According to rev-vdW-DF2, Sb<sub>2</sub>STe<sub>2</sub> [P2/m, monoclinic] (uniaxially strained by +2% along [010]) has a volume per atom of 30.2 Å^3/atom.

At the r2SCAN+D3(BJ)-ATM level, C<sub>18</sub>H<sub>10</sub>Cl<sub>2</sub>O<sub>2</sub>S<sub>2</sub> [P-1, triclinic] shows an enthalpy of formation of -0.17 eV atom⁻¹.

At the SCAN level, RuO2 [P42/mnm] shows a theoretical bandgap of 0.00 eV. When it is measured, the band gap is 0 eV (a metal, no gap).

At the rev-vdW-DF2 level, Mn2Cl2BrI [R3m] shows an electron effective mass of 2.09 m_0.

According to r²SCAN, RbKLu<sub>2</sub>P<sub>2</sub>O [I4mm, tetragonal] (remark: doubtful) has an electron effective mass of 0.35 m_0.

According to mBEEF, TaTi<sub>7</sub>N<sub>4</sub> [P3m1, trigonal] has a theoretical bandgap of 0.00 eV.

At the HSE level, FrKNaSb [P-3m1, trigonal] shows a B<sub>0</sub> of 9 GPa.

At the r2SCAN+D3(BJ)-ATM level, C13H10N4O5 [C2] (-3% biaxial strain in the (010) plane) shows a theoretical smallest valence-to-conduction band gap at the same k-point of 2.079 eV.

At the MACE-MPA-0 (machine-learned potential) level, Bi<sub>2</sub>FeAlO<sub>6</sub> [P4/mmm, tetragonal] shows a lowest zone-center optical phonon frequency (negative if imaginary) of -256.1 cm-1.

According to HSE, TlInF<sub>6</sub> [R-3, rhombohedral] (remark: doubtful: it relaxed to a cell whose proportions differ from the given one's by over 8%) has an electron effective mass of 0.50 m_0.

At the r²SCAN level, Ti<sub>10</sub>ON [P-1, triclinic] shows an a-axis lattice constant of 5.113 Å, a b-axis lattice constant of 5.580 Å, a lattice parameter c of 7.576 Å, a mass per unit volume of 4.707 g/cm^3, a mean distance to the closest neighbouring atom of 2.066 Å and a shortest bond length from Ti to its first coordination sphere of 2.044 Å.

According to r²SCAN, Ta3ZnN [Cmcm] (at 2 GPa) has a largest Zn–ligand distance in the first coordination shell of 2.724 Å and a relative volume variation of -0.800 %.

According to GGA-PBEsol, MgTe [F-43m, cubic] has a B<sub>0</sub> of 37 GPa.

According to r²SCAN, ε1-Cu<sub>3</sub>Ge [Pmmn, orthorhombic] (+1% (001) biaxial strain) has a largest Cu–ligand distance in the first coordination shell of 2.657 Å and a perpendicular strain ε<sub>⊥</sub> along the (001) normal of -1.101 %.

According to PET-OMat-S (machine-learned potential), MnRh<sub>5</sub>Ga<sub>6</sub> [Immm, orthorhombic] has a lowest zone-center optical phonon frequency (negative if imaginary) of 95.47 cm-1.

According to GAM, Heusler TiFe<sub>2</sub>Al (remark: doubtful) has a volume per atom of 13.5 Å^3/atom.

At the MACE-MPA-0 (machine-learned potential) level, YBiO4 [I41/amd] (remark: doubtful: the cell is unstable against strain in DFT) shows an elastic stiffness constant C<sub>44</sub> of 34.39 GPa, a Poisson's ratio (Voigt–Reuss–Hill average) of 0.362, a longitudinal wave speed c<sub>L</sub> in a polycrystal of 4.718 km s⁻¹, a v<sub>t</sub> (polycrystal) of 2.191 km s⁻¹ and a Debye temperature Θ<sub>D</sub> from the average sound velocity of 290.2 K.

At the HSEsol level, CaSnSb<sub>2</sub>O<sub>8</sub> [C2/m, monoclinic] shows a theoretical bandgap of 2.37 eV.

At the GW (G0W0@PBEsol) level, C<sub>10</sub>H<sub>16</sub>N<sub>2</sub>O<sub>2</sub> [P-1, triclinic] (under 0.5 GPa pressure) shows a theoretical bandgap of 5.22 eV.

At the MACE-MPA-0 (machine-learned potential) level, Mn2Fe5Pd [Imm2] (remark: not the ground state) shows a lowest zone-center optical phonon frequency (negative if imaginary) of 68.95 cm-1.

At the TPSS level, BaPbTi<sub>2</sub>O<sub>6</sub> [Pmm2, orthorhombic] (in the BaPbSn<sub>2</sub>O<sub>6</sub> lattice) (remark: doubtful) shows an electron effective mass of 0.84 m_0.

At the SCAN level, TiRh<sub>4</sub>Al<sub>5</sub> [P4/mmm, tetragonal] (-0.75% (001) biaxial strain) shows a DOS within ~0.2 eV of E<sub>F</sub> of 0.316 states/eV per atom.

According to MACE-MPA-0 (machine-learned potential), MgSnS<sub>2</sub> [P4/mmm, tetragonal] has a configurational energy (Pmmm ordering taken as zero) of 67.90 meV atom⁻¹.

At the PET-OMat-S (machine-learned potential) level, Nb<sub>2</sub>SN [P6<sub>3</sub>/mmc, hexagonal] shows a G<sub>VRH</sub> of 43.81 GPa, a Young's modulus E in the Hill approximation of 120.2 GPa, an elastic stiffness constant C<sub>11</sub> of 177.2 GPa, an elastic stiffness constant C<sub>12</sub> of 132.9 GPa, an elastic stiffness constant C<sub>13</sub> of 136.8 GPa and an elastic stiffness constant C<sub>33</sub> of 265.0 GPa.

According to r²SCAN, Sr<sub>2</sub>MgS<sub>3</sub> [P-3m1, trigonal] has a theoretical bandgap of 2.90 eV.

At the PET-MAD-S 1.6 (machine-learned potential) level, NaSrHgBi [F-43m] (-3% biaxial strain in the (001) plane) shows an energy relative to the unstrained structure of 9.908 meV atom⁻¹ and an average in-plane normal stress (+ tensile, − compressive) of -1.722 GPa.

At the r²SCAN level, LiCoF<sub>4</sub> [Cmmm, orthorhombic] (remark: not the ground state) shows a magnetization M of 0.00 Bohr magnetons per atom.

At the MACE-MPA-0 (machine-learned potential) level, Cu<sub>6</sub>SbVTe<sub>8</sub> [P-4m2, tetragonal] shows a volume per atom of 25.8 Å^3/atom.

According to GFN1-xTB (tight binding), alpha-Bi<sub>2</sub>Te<sub>3</sub> (uniaxially strained by +0.8% along [0001]) has an energy relative to the unstrained structure of 0.164 meV atom⁻¹ and a tension-positive uniaxial stress of 0.209 GPa.

According to HSE, NaCl-type GaTe (under 4 GPa pressure) has a DOS within ~0.2 eV of E<sub>F</sub> of 0.354 states/eV per atom and an average band velocity magnitude at E<sub>F</sub> of 12.61 10⁵ m/s.

At the r²SCAN level, Ti<sub>2</sub>PdNiSi<sub>4</sub> [Pm, monoclinic] shows a DOS within ~0.2 eV of E<sub>F</sub> of 0.553 states/eV per atom.

At the r²SCAN level, BaRhO<sub>3</sub> [P6<sub>3</sub>/mmc, hexagonal] shows a reflectivity at 589 nm of 17.76 %, a RI at 589 nm of 2.445 and a RI at 193 nm of 1.418.